1. AsCu4KS4 (space group P2_1): r2SCAN a 6.498 angstrom, cell parameter along the b axis 6.388 angstrom, c 9.571 angstrom, β 102.97 °
2. BaCoF4 (space group Cmc21): r²SCAN+D4 a 4.199 angstrom, cell parameter along the b axis 14.430 angstrom, c 5.826 angstrom [experimental value: a = 4.217, b = 14.657, c = 5.866 Å (296 K, diffraction, on the paper's own axes)]
3. D022 NbAl3 (space group I4/mmm): PBE+D3 a 3.806 angstrom, c 8.521 angstrom [experimental value: a = 3.841, c = 8.609 Å (D0_22)]
4. Bi2Cl8Hg3S2 (space group C2/m): PBEsol a 12.963 angstrom, cell parameter along the b axis 7.437 angstrom, c 9.292 angstrom, β 117.81 ° [experimental value: a = 12.938, b = 7.383, c = 9.261 Å (on the paper's own axes)]
5. LiEuPSe4 (space group Ama2): optB88-vdW a 9.772 angstrom, cell parameter along the b axis 9.875 angstrom, c 7.361 angstrom [experimental value: a = 10.559, b = 10.415, c = 6.492 Å (crystal structure refinement, on the paper's own axes)]
6. MnPd2Sn (space group Fm-3m): r²SCAN+D4 a 6.370 angstrom [experimental value: a = 6.38 Å (L21, 298 K)]
7. rock-salt ILi: revPBE+D3 a 5.810 angstrom [experimental value: a = 6 Å (rock salt, X-ray diffraction)]
8. CeClMoO4 (space group Pc): RPBE a 9.880 angstrom, cell parameter along the b axis 6.036 angstrom, c 7.994 angstrom, β 90.15 °
9. BaO7P2Zn (space group P-1): PBE+D3 a 5.342 angstrom, cell parameter along the b axis 7.342 angstrom, c 7.600 angstrom, α 102.60 °, β 92.56 °, unit cell angle ∠(a, b) 94.04 °
10. Zn2In2S5 (space group R3m): PBEsol a 3.855 angstrom, c 45.286 angstrom [experimental value: a = 3.85, c = 46.27 Å (IIIa, 300 K)]
11. O2Th (space group Fm-3m): PBE a 5.616 angstrom [experimental value: a = 5.6 Å (fluorite, 298 K)]
12. CaTa4O11 (space group P6322): BEEF-vdW a 6.292 angstrom, c 12.364 angstrom [experimental value: a = 6.23, c = 12.22 Å (calciotantite)]
13. AgBiP2S6 (space group P-1): PBEsol a 6.347 angstrom, cell parameter along the b axis 7.188 angstrom, c 9.639 angstrom, α 93.33 °, β 90.58 °, unit cell angle ∠(a, b) 96.72 ° [experimental value: a = 6.383, b = 7.144, c = 9.537 Å (single crystal, 298 K, single-crystal X-ray diffraction, on the paper's own axes)]
14. langasite-type Ga3O14Si2Sr3Ta: B3LYP a 8.413 angstrom, c 5.113 angstrom [experimental value: a = 8.293, c = 5.077 Å (single crystal, single-crystal X-ray diffraction)]
15. Heusler Pd2SnZr: r²SCAN+D4 a 6.576 angstrom [experimental value: a = 6.561 Å (cubic MnCu2Al-type full Heusler, 300 K, powder XRD)]
16. CaFeSi2O6 (space group C2/c): r2SCAN a 9.850 angstrom, cell parameter along the b axis 8.991 angstrom, c 5.237 angstrom, β 104.45 ° [experimental value: a = 9.843, b = 9.007, c = 5.24 Å (1.4 K, powder neutron diffraction, on the paper's own axes)]
17. C14 ScMn2 (space group P63/mmc): vdW-DF-cx a 4.825 angstrom, c 8.001 angstrom [experimental value: a = 5.032, c = 8.253 Å (powder)]
18. YbIn3 (space group Pm-3m): r2SCAN a 4.605 angstrom [experimental value: a = 4.611 Å (diffraction)]
19. N4Th3 (space group R-3m): r²SCAN+rVV10 a 3.868 angstrom, c 27.270 angstrom [experimental value: a = 3.87, c = 27.39 Å (hexagonal)]
20. AsI3 (space group R-3): AM05 (remark: it relaxed far from the starting structure) a 7.202 angstrom, c 35.240 angstrom [experimental value: a = 7.187, c = 21.39 Å (BiI3 type, rhombohedral, hexagonal axes)]
21. Bi4CsTe6 (space group C2/m): PBEsol a 51.579 angstrom, cell parameter along the b axis 4.380 angstrom, c 14.357 angstrom, β 101.35 ° [experimental value: a = 51.92, b = 4.402, c = 14.512 Å (single crystal, 293 K, single-crystal X-ray diffraction, on the paper's own axes)]
22. FeCr2O4 (space group Fd-3m): r²SCAN+D4 a 8.326 angstrom [experimental value: a = 8.37 Å (H1_1 (spinel type), diffraction)]
23. CdI2-type FeI2: HSEsol a 4.020 angstrom, c 6.947 angstrom [experimental value: a = 4.04, c = 6.74 Å (CdI2 type)]
24. Cs2Hg3I8 (space group Cm): MS2 a 7.511 angstrom, cell parameter along the b axis 22.331 angstrom, c 7.943 angstrom, β 109.48 °
25. Cr (space group Im-3m): B3LYP a 3.057 angstrom [experimental value: a = 2.885 Å (bcc, 293 K)]
26. polydymite (Ni3S4): PBEsol a 9.311 angstrom [experimental value: a = 9.46 Å (cubic)]
27. CsHO (space group Cmc2_1): HSE06+D3 a 4.289 angstrom, cell parameter along the b axis 11.230 angstrom, c 4.397 angstrom
28. Heusler CuRh2Sn: vdW-DF3-opt2 a 6.171 angstrom [experimental value: a = 6.146 Å (L21 Heusler, powder, 298 K)]
29. LiO8V3 (space group P2_1/m): vdW-DF-cx a 6.703 angstrom, cell parameter along the b axis 3.555 angstrom, c 11.723 angstrom, β 104.68 °
30. Cd6Yb (space group I23): r²SCAN+D4 a 15.520 angstrom [experimental value: a = 15.638 Å (diffraction)]
31. orthorhombic perovskite InLaO3: r²SCAN+D4 a 5.936 angstrom, cell parameter along the b axis 8.230 angstrom, c 5.723 angstrom [experimental value: a = 5.722 Å (orthorhombic perovskite, a, setting, on the paper's own axes)]
32. cryolite-type F6K3Y (space group P2_1/c): revPBE a 6.540 angstrom, cell parameter along the b axis 6.761 angstrom, c 11.419 angstrom, β 124.47 ° [experimental value: a = 6.338, b = 6.543 Å (single crystal, single-crystal X-ray diffraction, on the paper's own axes)]